DFT (r2SCAN) run on Cu11V6O26 (space group P-1) finished: electron effective mass = 33.00 m_e
r2SCAN+U+rVV10 run on Mn2Br3F (space group C2/m) finished: electron effective mass = 2.20 m_e
DFT (r2SCAN) run on Zr2Rh2BiSb (space group Pm, monoclinic) finished: electron effective mass = 1.40 m_e
DFT (r2SCAN) run on AgIn5S8 (space group F-43m) finished: electron effective mass = 0.13 m_e [experiment: AgIn5S8 (alloy, Fd-3m): electron mass 0.2 m_e (fit to temperature-dependent Hall data)]
r2SCAN+rVV10 run on Rb2Pb2S3 (space group C2/c, monoclinic) finished: electron effective mass = 0.59 m_e
DFT (r2SCAN) run on LiAgGaF5 (space group C2/c, monoclinic) finished: electron effective mass = 0.58 m_e
r2SCAN+U run on K2MnBr2F2 (space group I4/mmm, tetragonal) finished: electron effective mass = 0.45 m_e
DFT (r2SCAN) run on KNa2P3O6N3H3·2H2O (space group P-1, triclinic) finished: electron effective mass = 0.53 m_e
r2SCAN+rVV10 run on C6H5AsN2S2 (space group P-1, triclinic) finished: electron effective mass = 2.60 m_e
r2SCAN+rVV10 run on RaHCl (space group P4/nmm, tetragonal) finished: electron effective mass = 0.52 m_e
r2SCAN+rVV10 run on Rb2NaMgCl5 (space group Cmc21) finished: electron effective mass = 0.44 m_e
r2SCAN+rVV10 run on LiYPaS4 (space group Imma, orthorhombic) finished: electron effective mass = 1.00 m_e